LiAl₅S₈ in F4̄3m, cubic
functional: r2SCAN
formation energy per atom: -1.30 eV atom⁻¹

IrGa₃ in P4₂/mnm, tetragonal
functional: r2SCAN
formation energy per atom: -0.38 eV atom⁻¹
measured: formation enthalpy = -165 kJ/mol (298 K, direct synthesis calorimetry)